DFT results

| Crystal | Symmetry | Theory | Result | expt. |
|---|---|---|---|---|
| orthorhombic NaLi3N4 | Pmmm | DFT-r2SCAN | formation energy -0.3 eV per atom | - |
| BaPtP | P-6m2 | DFT-r2SCAN | theoretical band gap 0.0 eV | BaPtP (P213): band gap = 0 eV (a metal, no gap) |